First-principles data

Task: estimate the r2SCAN+U result for Fe9O14 in P-1.
Answer: density 5.15 g/cm3 and E_hull (compound itself excluded from the hull) 42 meV per atom

Task: estimate the r2SCAN meta-GGA result for Gd2Mo3O12 in C2/c (remark: the magnetic order is undecided).
Answer: maximum on-site magnetic moment 6.88 Bohr magnetons, net magnetization 0.70 T and energetic preference for ferromagnetism over the lowest-lying alternative ordering 0.0 meV per magnetic atom

When NiF2 (P42/mnm) is measured, the formation enthalpy is -159.5 kcal/mol (298 K).
Task: estimate the r2SCAN+rVV10 result for NiF2 in Pbcn.
Answer: E_f -2.28 eV atom⁻¹

Q: What does r2SCAN meta-GGA give for Mg2CrO4 in Fd-3m?
A: The maximum on-site magnetic moment is 1.53 Bohr magnetons, the net magnetization is 0.00 T and the energetic preference for ferromagnetism over the lowest-lying alternative ordering is -1 meV per magnetic atom.

In the lab, MgSiO3 (P21/c) shows a volume of 10.61 Å³/atom (diffraction).
Q: What does the RPA on the volume (on r2SCAN's orbitals) give for clinoenstatite (MgSiO3) in P21/c?
A: The RPA equilibrium volume is 10.40 Å3/atom.

Task: estimate the r2SCAN meta-GGA result for Ni4Pd13Sn3 in P4mm.
Answer: bulk modulus B0 176 GPa

Q: What does r2SCAN meta-GGA give for Nb3N in C2221?
A: The bulk modulus B0 is 225 GPa.

Q: What does DFT (PBEsol) give for ZrN in P63/mmc?
A: The magnetization M is 0.00 Bohr magnetons per atom.

Task: estimate the r2SCAN meta-GGA result for Ti5B8N in R-3m.
Answer: density 4.65 g/cm3, E_hull (compound itself excluded from the hull) 31 meV per atom, cohesive energy per atom 6.75 eV atom⁻¹ and DOS(EF) 0.29 per eV per atom

Task: estimate the r2SCAN+rVV10 result for CdTh4Te3 in Im-3m.
Answer: calculated VBM–CBM gap 0.00 eV

Task: estimate the r2SCAN meta-GGA result for Fe5Pd in P4/mmm (remark: the magnetic order is undecided).
Answer: magnetization M 2.32 Bohr magnetons per atom

Task: estimate the r2SCAN+U+rVV10 result for KMnCl3 in Pnma.
Answer: magnetization M 0.00 Bohr magnetons per atom

Task: estimate the r2SCAN meta-GGA result for a TiFe4Si3(100) slab in P4/mmm (nonmagnetic calculation) (remark: may be polar).
Answer: γ_surf 2.47 J/m^2

Q: What does r2SCAN meta-GGA give for TiMn7Ni8Sb8 in F-43m?
A: The shear modulus is 58 GPa and the elastic modulus (E) is 148 GPa.

Task: estimate the r2SCAN+rVV10 result for Ge3SiTe5 in P-3.
Answer: E_f -0.07 eV atom⁻¹

Task: estimate the r2SCAN meta-GGA result for MnScN2 in P21/c.
Answer: maximum on-site magnetic moment 3.26 Bohr magnetons, net magnetization 0.00 T, absolute DOS spin polarization at EF 0.00 % and energetic preference for ferromagnetism over the lowest-lying alternative ordering -130 meV per magnetic atom

Q: What does r2SCAN+rVV10 give for CuHgPCl in P21/c?
A: The E_f is -0.30 eV atom⁻¹.

Task: estimate the r2SCAN meta-GGA result for TiTa3O8 in Immm.
Answer: maximum on-site magnetic moment 0.70 Bohr magnetons, net magnetization 0.05 T and absolute DOS spin polarization at EF 29 %

Task: estimate the r2SCAN meta-GGA result for Pd6Sn2Ge in P-6 (remark: the crystal is unstable).
Answer: negative of the reaction energy (−ΔEr) with solid S 0.54 eV per S atom

Q: What does r2SCAN+U+rVV10 give for NiZrSnO6 in P42nm?
A: The density is 6.06 g/cm3 and the E_hull (compound itself excluded from the hull) is 203 meV per atom.

Q: What does r2SCAN meta-GGA give for LaPrAl2O6 in Pmma (remark: 4f levels left out)?
A: The calculated min. direct gap is 4.18 eV.

Q: What does r2SCAN meta-GGA give for Cu3Zn3In in P21/m?
A: The density is 8.36 g/cm3, the E_hull (compound itself excluded from the hull) is 26 meV per atom, the cohesive energy per atom is 2.72 eV atom⁻¹ and the DOS(EF) is 0.26 per eV per atom.

Q: What does HSE06 hybrid DFT give for Rb2BaTe2O8 in R-3m?
A: The calculated min. direct gap is 4.73 eV.

Q: What does r2SCAN+rVV10 give for GaP3N6 in P212121?
A: The V/N is 11.0 Å3/atom.

Task: estimate the r2SCAN+U result for MnVO3-II.
Answer: magnetization M 0.00 Bohr magnetons per atom

Task: estimate the r2SCAN meta-GGA result for orthorhombic perovskite CaCrO3.
Answer: density 4.45 g/cm3, E_hull (compound itself excluded from the hull) 33 meV per atom and cohesive energy per atom 5.50 eV atom⁻¹

Q: What does r2SCAN meta-GGA give for a TiVZn6(111) slab in Fm-3m?
A: The γ_surf is 1.48 J/m^2.

Task: estimate the r2SCAN meta-GGA result for Li2AuF6 in P42/mnm.
Answer: density 5.21 g/cm3, E_hull (compound itself excluded from the hull) 44 meV per atom and cohesive energy per atom 3.34 eV atom⁻¹

Task: estimate the r2SCAN+rVV10 result for CoTa2S6 in P21/m.
Answer: E_f -0.96 eV atom⁻¹

Q: What does r2SCAN+rVV10 give for Mn7As3 in C2?
A: The E_f is -0.17 eV atom⁻¹.

Q: What does r2SCAN meta-GGA give for Mn2RuP in P4/mmm?
A: The shear modulus is 60 GPa and the elastic modulus (E) is 160 GPa.

Q: What does r2SCAN meta-GGA give for Cd3IrO6 in P21/c?
A: The E_f is -1.06 eV atom⁻¹.